Calculated properties

formula & symmetry & case & theory & remark & V/N [Å3/atom] & experimental value \\
\hline
In$_2$Sb$_2$Se$_3$Te$_3$ & P2/m & - & DFT-LDA & - & 27.5 & - \\
Hg$_4$STe$_3$ & P-43m & - & Stillinger-Weber (force field) & - & 31.4 & - \\
hcp Sn & P6$_3$/mmc & - & DFT (r2SCAN) & - & 27.0 & Sn (I41/amd): volume 27.06 Å³/atom (298 K, diffraction) \\
Fe$_5$Pt$_4$Mn & Pmmm & - & DFT (PBEsol) & - & 13.0 & - \\
GaAl$_7$P$_2$As$_6$ & Pm & - & hybrid DFT (HSE06) & - & 22.2 & - \\
MnPdPtO$_6$ & P-31m & - & rev-vdW-DF2 & not the ground state & 11.4 & - \\
LuAsO4 & P4/nbm & - & DFT (r2SCAN) & - & 11.2 & LuAsO4 (I41/amd): volume 12.53 Å³/atom (diffraction) \\
La2Rh4FeP3 & P-4m2 & - & HSE03 & - & 16.8 & - \\
Ge8H19AlCl2N2 & #4 & - & rVV10 & - & 15.3 & - \\
HfSnS$_2$Se$_2$ & Cm & - & rVV10 & - & 25.3 & - \\
CBrN & P4/nmm & P = 1.5 GPa & rVV10 & - & 19.7 & - \\
C14 NbCo$_2$ & - & - & DFT (PBEsol) & - & 12.2 & NbCo2 (Fd-3m): volume 12.95 Å³/atom (diffraction) \\
C$_2$H$_{10}$N$_2$O$_5$ & P2$_1$2$_1$2 & - & rVV10 & - & 8.1 & volume 8.27 Å³/atom (diffraction) \\
Mg2La2Sb2N & I4/mmm & - & DFT-LDA & - & 22.9 & - \\
MnAl & Pm-3m & under biaxial strain of +1.6% in the (001) plane & SevenNet-l3i5 (machine-learned potential) & - & 12.9 & - \\
BiGa2AlN4 & C2 & - & DFT (PBEsol) & doubtful: it relaxed to a cell whose proportions differ from the given one's by over 8% & 13.0 & - \\
Cu2ZnSiSe4 & Pmn21 & at 0.5 GPa & DFT (PBEsol) & - & 20.7 & - \\
CH$_3$BCl$_5$NSi & P2$_1$/m & - & r2SCAN+rVV10 & - & 17.6 & volume 18.13 Å³/atom (100 K, diffraction) \\
D022 TaPd$_3$ & I4/mmm & +2.4% [100] uniaxial strain & SevenNet-l3i5 (machine-learned potential) & - & 15.7 & unstrained TaPd3 (I4/mmm): volume 15.01 Å³/atom (diffraction) \\
In$_2$Ga$_4$AlSb$_7$ & R3m & - & DFT (r2SCAN) & - & 30.8 & - \\
ZrNbN & P4/nmm & - & PET-OMat-S (machine-learned potential) & - & 14.6 & - \\
Hf3Ga2 & P4/mbm & +2% biaxial strain in the (001) plane & hybrid DFT (HSE06) & - & 19.4 & - \\
Li3CuF6 & R3 & - & DFT (r2SCAN) & - & 9.4 & - \\
BaCa$_2$AlO$_4$F & I4/mcm & - & hybrid DFT (HSE06) & - & 13.4 & - \\